First-principles data

trigonal Pb3C2Ge (#156) by PET-OMAD-S (machine-learned potential) → incompressibility 63 GPa
tetragonal Hg5Se4Te (#119), +1.5% strain along the [100] axis, no transverse cell relaxation by Stillinger-Weber (force field) → E_strain 1.480 meV per atom, stress along the uniaxial loading direction (positive for tension) 1.080 GPa
tetragonal Zr2CaBaO6 (#123), under 5 GPa pressure by GGA-PBE → volume per atom 14.1 Å^3/atom
iridium(III) bromide (IrBr3), two-dimensional structure by HSEsol → calculated E_g^dir 3.185 eV
rock-salt yttrium arsenide by RPBE (remark: without LO-TO splitting) → ω_max(Γ) 170 cm^-1
ZrSSe, two-dimensional structure, at the lattice parameters of PtSSe by HSE (remark: doubtful) → electron affinity χ 5.00 eV
monoclinic SnSi4Ge5 (#8) by SevenNet-l3i5 (machine-learned potential) → incompressibility 70 GPa
orthorhombic CuCo (#65), under 10 GPa pressure by GGA-PBEsol → a 2.577 Å, b 3.966 Å, lattice constant c 4.092 Å, volumetric mass density 9.725 g/cc, mean NN distance 2.365 Å, minimum first-shell distance around Cu 2.365 Å
rhombohedral MnLiS2 (#166), (10-10) plane strained biaxially by -1.5% by PET-OMat-S (machine-learned potential) (remark: not the ground state) → E_strain -0.071 meV per atom, ⟨σ_∥⟩ (tension positive) 0.226 GPa
beta-Ga2Se3 (Cc), -1.5% biaxial strain in the (100) plane by HSE06@PBE → calculated electronic band gap 1.79 eV; vs experimental value: unstrained Ga2Se3 (β, Cc): band gap = 1.96 eV (300 K, indirect, electroabsorption)
rhombohedral FeRbP3O9 (#146) by PBE+U → maximum site-projected spin moment 3.770 Bohr magnetons
MgZn2O3 (Imm2), at 10 GPa by r²SCAN (remark: doubtful) → hole effective mass (harmonic mean over directions) 0.814 mₑ
M-yttrium tantalate (#15) by SevenNet-l3i5 (machine-learned potential) → formation energy per atom -3.25 eV atom⁻¹; vs experimental value: formation enthalpy = -2067 kJ/mol, or -3.571 eV/atom (powder, 298 K, oxide melt solution calorimetry)
trigonal Sc2CaSi2O8 (#165) by MACE-MPA-0 (machine-learned potential) → second-order elastic constant C44 22.33 GPa
monoclinic InAgCl4 (#12) by PBE+D3(BJ) → formation energy per atom -0.96 eV atom⁻¹
WPI (P-6m2) by MACE-MPA-0 (machine-learned potential) (remark: doubtful: it includes the strain energy of another functional's geometry) → formation energy per atom 0.29 eV atom⁻¹
rhombohedral ZrCrCN (#160) by GGA-PBE (remark: not the ground state) → volume per atom 10.8 Å^3/atom
orthorhombic strontium stannate (SrSnO3) (#74) by GGA-PBEsol → calculated electronic band gap 1.86 eV; vs experimental value: SrSnO3 (perovskite, Pnma): optical gap = 4.06 eV
orthorhombic AlGa3P4 (#38), +1.5% biaxial (001) strain at constant perpendicular cell length by PBE0@PBE → calculated E_g^dir 2.857 eV
rhombohedral SnCu2Ag (#160) by LAK (remark: doubtful: it includes the strain energy of another functional's geometry) → formation energy per atom 0.20 eV atom⁻¹
scheelite-type silver pertechnetate (#88), +2% axial strain in the [001] direction by r²SCAN+SOC → hole effective mass (harmonic mean over directions) 2.346 mₑ, E_strain 0.469 meV per atom, stress along the uniaxial loading direction (positive for tension) 0.545 GPa
orthorhombic Zn3S2Se (#44), (010) plane strained biaxially by -2% by revPBE → volume per atom 21.3 Å^3/atom
trigonal Zn3HgTe4 (#156) by GGA-PBE → volumetric mass density 6.019 g/cc, mean NN distance 2.702 Å, a 4.440 Å, lattice constant c 14.66 Å, ⟨d_NN⟩ (Hg site, 4-fold coordination) 2.825 Å
C15 Zn2Zr by PET-OMat-S (machine-learned potential) → formation energy per atom -0.30 eV atom⁻¹; vs experimental value: formation enthalpy = -148 kJ/mol (298 K)